According to r2SCAN, orthorhombic BeTa₃B₃ [Imm2, No. 44] has a volume of 10.6 A^3/atom.

At the HSE06 level, orthorhombic InLa₃O₆ [Cmc2₁, No. 36] shows a volume of 16.4 A^3/atom.

At the r2SCAN+rVV10 level, KSrBr3 [R-3] shows a volume of 38.2 A^3/atom.

At the r2SCAN level, orthorhombic Cu₂PbS₃ [Cmc2₁, No. 36] shows a volume of 21.2 A^3/atom.

According to r2SCAN+rVV10, tetragonal CdAg₂GeTe₄ [I4̄, No. 82] has a volume of 31.7 A^3/atom.

According to r2SCAN+U, tetragonal Co₂MgK₃F₉ [P4/mmm, No. 123] has a volume of 13.2 A^3/atom.

According to r2SCAN, tetragonal Rh₄YB₄ [P4₂/nmc, No. 137] has a volume of 11.6 A^3/atom. As measured, it has a volume of 11.59 Å³/atom (diffraction).

At the HSE06 level, monoclinic Zn₄Cu₂Sr₉O₁₄ [C2/m, No. 12] shows a volume of 15.4 A^3/atom. In the lab, it shows a volume of 15.44 Å³/atom (diffraction).

At the r2SCAN level, tetragonal Nb₂S [P4/nmm, No. 129] shows a volume of 17.6 A^3/atom.

According to r2SCAN, orthorhombic Ni₂Dy₃Ge₃ [Cmcm, No. 63] has a volume of 18.8 A^3/atom.

At the r2SCAN+rVV10 level, monoclinic NbFeTe₂ [P2₁/c, No. 14] shows a volume of 23.8 A^3/atom. Measurements on it find a volume of 22.91 Å³/atom (293 K, diffraction).

According to HSE06, In2S3 [Cc] has a volume of 27.4 A^3/atom. In experiments on In2S3 (R-3c), the volume is 21.83 Å³/atom (diffraction).

According to r2SCAN, orthorhombic MgGeN₂ [Pna2₁, No. 33] has a volume of 11.8 A^3/atom.

According to r2SCAN, G-phase Co₁₆Ta₆Si₇ has a volume of 11.9 A^3/atom.

According to HSE06, tetragonal InKTe₂ [I4/mcm, No. 140] has a volume of 35.4 A^3/atom. In experiments on it, the volume is 33.53 Å³/atom (diffraction).

According to PBEsol, orthorhombic Ta₃Ti₂B₆ [Cmmm, No. 65] has a volume of 10.2 A^3/atom.

According to r2SCAN, orthorhombic Sn₁₁Ni₄Li₉ [Cmmm, No. 65] has a volume of 18.4 A^3/atom.

According to r2SCAN, orthorhombic Ca₂BiO₆As [Cmc2₁, No. 36] has a volume of 14.7 A^3/atom. When it is measured, the volume is 14.75 Å³/atom (diffraction).

According to r2SCAN, C15 Fe₂Gd [Fd3̄m, No. 227] has a volume of 16.8 A^3/atom.

At the r2SCAN+rVV10 level, rhombohedral MnCdTe₂ [R3m, No. 160] shows a volume of 32.7 A^3/atom.

At the r2SCAN level, hexagonal ZnHf₅Sb₃ [P6₃/mcm, No. 193] shows a volume of 20.2 A^3/atom.

According to r2SCAN, Si3As4 [P-43m] has a volume of 21.6 A^3/atom.

At the r2SCAN level, tetragonal Ir₄Mn [I4/m, No. 87] shows a volume of 14.0 A^3/atom.

According to r2SCAN, Na2UO4 [Pccn] has a volume of 14.9 A^3/atom. Experimentally, it has a volume of 14.49 Å³/atom (diffraction).